Task: estimate the DFT-PBE result for the rutile-type silicon(IV) oxide(100) surface (8.5 Å film).
Answer: mean distance to the nearest neighbour 1.743 Å, distance between the film's outermost nuclei 8.147 Å and shortest distance between two atoms 1.698 Å

Q: What does DFT-PBEsol give for ilmenite magnesium metastannate (remark: doubtful: it includes the strain energy of another functional's geometry)?
A: The formation energy is -2.17 eV per atom.

Q: What does DFT-PBEsol give for BCoNi [Fmmm] (remark: doubtful: the average over energy may be far from the value at the Fermi level itself, and can even change the other way)?
A: The density of states within about 0.4 eV of the Fermi level is 0.878 states/eV per atom and the spin polarisation near the Fermi level is -17.01 %.

Task: estimate the vdW-DF-C09 result for vanadium oxymonochloride [Pmmn].
Answer: density of states within about 0.4 eV of the Fermi level 0.747 states/eV per atom, spin polarisation near the Fermi level 99.90 % and largest spin moment on one atom 1.908 μB
In the lab, VOCl (Pmmn) shows an ordered moment of 1.3 μB (for V, roughly, at 2 K, by neutron diffraction, on a powder).

Q: What does PBE0@PBE give for a sheet of PtS2Se2Zr [Pm] (2 layers)?
A: The computed band gap is 1.91 eV.

Task: estimate the optB88-vdW result for MoReS2Se2 [Cm].
Answer: density of states within about 0.2 eV of the Fermi level 0.425 states/eV per atom

Q: What does rev-vdW-DF2 give for a sheet of ordered Sb2Se0.5Te2.5 [C2/m] (2 layers)?
A: The electron affinity is 4.66 eV.

Q: What does DFT (r2SCAN) give for the Br2ClCsGe(010) surface [Cm] (12.0 Å film)?
A: The ionization energy is 5.99 eV.

Task: estimate the DFT (r2SCAN) result for Nb3W5 [Im-3m].
Answer: highest zone-centre vibration of the computed cell 262.7 cm⁻¹, energy of mixing from Nb and W in the Im-3m structure -51.28 meV/atom, Poisson's ratio (Hill average) 0.327, longitudinal speed of sound in a polycrystal 5.151 km/s, transverse speed of sound in a polycrystal 2.611 km/s and elastic Debye temperature 341.8 K

Q: What does DFT-PBEsol give for the (010) surface of CsInTe3 [P21/c] (19.9 Å film)?
A: The ionization energy is 4.28 eV.

Task: estimate the DFT-PBE result for C15 Fe2Hf.
Answer: density of states within about 0.4 eV of the Fermi level 0.791 states/eV per atom, spin polarisation near the Fermi level -6.17 % and largest spin moment on one atom 1.902 μB

Q: What does DFT (LDA) give for Ga4AlP5 [Cm]?
A: The lattice constant a is 6.622 Å, the lattice constant b is 3.824 Å and the lattice constant c is 15.74 Å.